Calculated properties

Formula & Space group & System & Method & Remark & Result & expt. \\
\hline
ZnXe7I8F56 & C2/m & - & r2SCAN+rVV10 & - & density ρ 4.35 g/cm^3; signed distance to the hull of all other phases (positive above) 26 meV atom⁻¹; energy of cohesion 2.32 eV atom⁻¹ & - \\
(101) LiNiSbO4 surface & No. 74 & - & r²SCAN & - & ionization potential 4.22 eV & - \\
wurtz-stannite Cu2CdSiSe4 & - & - & r2SCAN+rVV10 & - & density ρ 5.48 g/cm^3; signed distance to the hull of all other phases (positive above) -1 meV atom⁻¹; energy of cohesion 3.61 eV atom⁻¹ & - \\
Ba24Sr11YbO36 & No. 47 & without spin polarization & r2SCAN0 & - & computed band gap E_g 1.59 eV & - \\
MgGa2SnN4 & Pmn21 & - & HSE & - & computed band gap E_g 2.57 eV & - \\
Y4ThPd15 & P4/mmm & (113) surface & r²SCAN & - & work function Φ 3.90 eV & - \\
orthorhombic perovskite sodium metatantalate & No. 62 & - & G0W0 with spin-orbit coupling & - & computed band gap E_g 4.51 eV & band gap 4.0 eV (perovskite, powder, solid-state synthesis at 850 °C) \\
La5Te4I & No. 166 & - & r²SCAN & - & ΔH_f -1.69 eV atom⁻¹ & - \\
(10-11) AcIr3Ga2 surface & No. 191 & - & r²SCAN & - & work function Φ 4.29 eV & - \\
Ba3Pt2Sb3 & No. 189 & - & r²SCAN & - & density ρ 7.24 g/cm^3; signed distance to the hull of all other phases (positive above) 51 meV atom⁻¹; energy of cohesion 4.22 eV atom⁻¹; DOS at the Fermi level 0.66 per eV per atom & - \\
BiF3 & Pnma & - & r2SCAN+rVV10 & - & shear modulus 41 GPa; elastic modulus 109 GPa & - \\
BaCuScS3 & Cmcm & - & HSE06 with spin-orbit coupling where it matters, averaged at 300 K, over all directions & - & average hole effective mass (HSE06) 0.75 m0 & - \\
(310) ZrSnO3 surface & No. 87 & - & r²SCAN & perhaps lowered by a distortion & surface energy 0.26 J/m² & - \\
D019 Ni3In & - & - & r²SCAN & - & ΔH_f -0.06 eV atom⁻¹ & formation enthalpy -46.93 kJ/mol (298.15 K, experimental value quoted from Schmid) \\
cadmium polonide & No. 216 & - & HSE & - & net magnetization 0.00 μB per atom & - \\
K4Be3O5 & No. 15 & - & r²SCAN & - & V/N 14.6 Å^3/atom & - \\
PdGeTe & Pca21 & (010) surface & the study of adsorption in BEEF-vdW (on RPBE's structures) & - & σ_BEEF-vdW(ΔE_ads(H)) 0.14 eV; σ_BEEF-vdW(ΔE_ads(S)) 0.15 eV; σ_BEEF-vdW(ΔE_ads(H) − ΔE_ads(S)) 0.09 eV & - \\
(11-20) Zr5CuSb3 surface & No. 193 & - & r²SCAN & - & surface energy 1.48 J/m² & - \\
BaAuTl3 & I4mm & - & RPBE & relaxed again to a c axis 8% longer than its try's & DFT-RPBE adsorption energy E_ads of H 0.26 eV & - \\
GaZr3S3 & P21/m & - & r²SCAN & - & ΔH_f -1.44 eV atom⁻¹ & - \\
PbCu2O2 & C2/c & - & r2SCAN+rVV10 & - & V/N 14.7 Å^3/atom & volume 15.08 Å³/atom (diffraction) \\
Zn4V2O9 & No. 4 & - & r²SCAN & - & ΔH_f -2.07 eV atom⁻¹ & - \\
Li2SnI6 & No. 163 & - & r2SCAN+rVV10 & - & shear modulus 9 GPa; elastic modulus 24 GPa & - \\
(10-13) KCu4S4 surface & No. 164 & - & r²SCAN & - & surface energy 0.37 J/m² & - \\
BaCaTi2O6 & No. 38 & - & r2SCAN+rVV10 & - & ΔH_f -3.46 eV atom⁻¹ & - \\
Fe7Al12 & P-1 & - & r²SCAN & - & minimum anti-site pair energy 0.31 eV & - \\
double perovskite strontium nickel tungstate & No. 87 & - & r2SCAN+U & - & largest atomic magnetic moment 1.71 μB; saturation magnetization 0.00 T; energy of the lowest non-ferromagnetic order relative to the ferromagnetic state -13 meV per magnetic atom & ordered moment 1.9 μB (for Ni, give or take 0.2, at 1.5 K, by neutron diffraction, on a powder) \\
Rh3TlPbS2 & R-3m & - & HSE & - & computed band gap E_g 0.00 eV & - \\
Cd3(AsO4)2 & P21/c & - & r2SCAN+rVV10 & - & V/N 13.8 Å^3/atom & volume 13.91 Å³/atom (diffraction) \\
V2MoOs & No. 225 & - & r²SCAN & - & net magnetization 0.00 μB per atom & - \\
Ba3CdNb2O9 & P-3m1 & - & HSE & - & computed minimum direct energy gap 4.63 eV & - \\
(111) NbSi surface & No. 63 & - & RPBE & - & DFT-RPBE adsorption energy E_ads of N -0.19 eV & - \\